| formula | symmetry | system | functional | volume [Å³ per atom] | observed |
|---|---|---|---|---|---|
| alpha-quartz SiO2 | - | - | PET-MAD-S 1.6 (machine-learned potential) | 12.6 | volume = 12.56 Å³/atom (diffraction) |
| rock-salt LaN | Fm-3m | +2% biaxial strain in the (001) plane | r2SCAN | 19.1 | unstrained LaN (Fm-3m): volume = 18.30 Å³/atom (diffraction) |
| BaCaPb2O6 | P4/mmm | - | PBEsol | 15.3 | - |
| LaScO3 | P3m1 | at 1.5 GPa | SCAN | 13.7 | LaScO3 (Pnma) at ambient pressure: volume = 13.31 Å³/atom (diffraction) |